First-principles data

When Cs2SiO2S (space group C2/m) is calculated with AFQMC on cohesion (against r2SCAN+rVV10), the cohesive energy correction ΔE_coh from AFQMC is -0.07 eV/atom.

We ran r2SCAN+DMFT at 600 K with J = 0 eV and a fixed double counting, paramagnetic on Y2Ru (space group I4/mcm, No. 140) (j: 0.0, double counting: fixed, bands: r2scan, kelvin: 600) and found that its charge gap of the paramagnetic DMFT solution is 0.0 eV, its DMFT mass enhancement is 1.02 and its largest equal-time local moment ⟨m_z²⟩^(1/2) from dynamical mean-field theory (DMFT) is 1.337 μB.

We ran r2SCAN on AcSi (space group Pnma, No. 62) and found that its ρ is 7.35 g/cm^3 and its E_coh is 4.73 eV/atom.

In experiments on CsK2Sb (Fm-3m), the band gap is 1.0 eV (cubic, p-type photocathode). We ran HSE06 on cubic cesium potassium antimonide and found that its calculated min. direct gap is 1.77 eV.

In experiments on CaZn2N2 (P-3m1), the band gap is 1.9 eV (crystalline CaZn2N2, powder, 300 K, optical absorption). We ran HSE06 on CaZn2N2 (space group P-3m1, No. 164) and found that its calculated electronic band gap is 1.89 eV.

When Sr2ZnGeSi2 (space group P6_3/mmc, No. 194) is calculated with r2SCAN, the ρ is 4.30 g/cm^3, the E_compound − E_competing phases is 43 meV per atom, the E_coh is 3.54 eV/atom and the density of states at the Fermi level is 0.33 per eV per atom.

We ran r2SCAN+rVV10 on CaAs2P (space group P-1, No. 2) and found that its formation energy from the elements is -0.69 eV/atom.

When Sc3Ni3Ga(132) surface (space group Cmcm, No. 63) (no spin) is calculated with r2SCAN, the E_surf is 1.68 J/m².